First-principles data

Formula & Space group & Method & Bulk elastic modulus [GPa] & experiment \\
\hline
HfZr2N3 & No. 164 & PBEsol & 273 & - \\
ZrTaSi & No. 46 & PBEsol & 176 & - \\
Mg2Cd & Cmcm & PET-OMAD-S (machine-learned potential) & 43 & - \\
MoRuRhAl & No. 99 & PET-OMat-S (machine-learned potential) & 226 & - \\
TiNb2Al & No. 123 & PBEsol & 151 & - \\
L10 AuCu & P4/mmm & PET-OMAD-S (machine-learned potential) & 155 & AuCu (alloy, Fm-3m): bulk modulus = 163 GPa ((C11+2C12)/3 from measured elastic constants) \\
CsCl-type CaPd & No. 221 & PBEsol & 63 & - \\
chalcopyrite AgGaS2 & - & PBEsol & 73 & bulk modulus = 66.8 GPa \\